DFT results

r2SCAN predicts that BaPbF6 (space group R-3m) has an average volume per atom of 15.8 A^3/atom. Experiment gives it a volume of 15.08 Å³/atom (diffraction). r2SCAN+rVV10 predicts that CsLiHgS2 (space group Cmme) (T/K = 300) has a force from third-order IFCs as % of that from second-order IFCs at classical thermal displacements of 25, a 4ph percentage of the scattering rate of heat-carrying modes of 19 and a tunnelling contribution as a percentage of thermal conductivity of 9. r2SCAN predicts that Sc2O2Se (space group P63/mmc) (at 300 K) has a frequency ω at which the normalized cumulative κL reaches 50% of 111 cm⁻¹ and a frequency ω at which the normalized cumulative κL reaches 90% of 232 cm⁻¹. r2SCAN + SOC predicts that electrons in ScIrGe (space group Pnma) (remark: The undoped crystal's own electrons and holes change the coefficient by 10 μV/K or more up to 10²¹ per cm³ at 300 K, up to 10²¹ at 600 K and up to 10²¹ at 900 K, and the second set's often at heavier doping and lower temperature too. Those values hang on the overlap, and on giving electrons and holes the same relaxation time. HSE06 gives these bands no gap) has a thermopower at 900 K for a doping level of 1e+18 cm⁻³ of -5 uV/K, a thermopower at 900 K for a doping level of 1e+19 cm⁻³ of -6 uV/K, a thermopower at 900 K for a doping level of 1e+20 cm⁻³ of -7 uV/K and a thermopower at 900 K for a doping level of 1e+21 cm⁻³ of -22 uV/K.